Simulation summary

FeVCrO4 (space group Imma) | PBE+U | formation energy: -2.22 eV atom⁻¹
ordered AlSb0.75As0.25 (space group P3m1, trigonal) | GGA-PBE | formation energy: -0.21 eV atom⁻¹
Sn2Zr2CGe3 (space group R3m, rhombohedral) | SCAN (remark: doubtful: it includes the strain energy of another functional's geometry) | formation energy: 0.21 eV atom⁻¹
Mo2N (space group R-3m, rhombohedral) | GGA-PBE | formation energy: -0.26 eV atom⁻¹ [lab value: Mo2N (I41/amd): formation enthalpy = -81.89 kJ/mol (powder, 298 K, combustion calorimetry)]
rock salt YP | GGA-PBEsol | formation energy: -1.69 eV atom⁻¹ [lab value: formation enthalpy = -73.7 kcal/mol (NaCl type)]
BaMgHfTiO6 (space group F-43m, cubic) | r²SCAN | formation energy: -3.18 eV atom⁻¹
ordered Sc0.625Al0.375N (space group P-6m2, hexagonal), P-6m2 ordering, 75% unlike pairs | r²SCAN | formation energy: -1.75 eV atom⁻¹
YCd2InO5 (space group P63/mmc) | SevenNet-0 (machine-learned potential) | formation energy: -1.89 eV atom⁻¹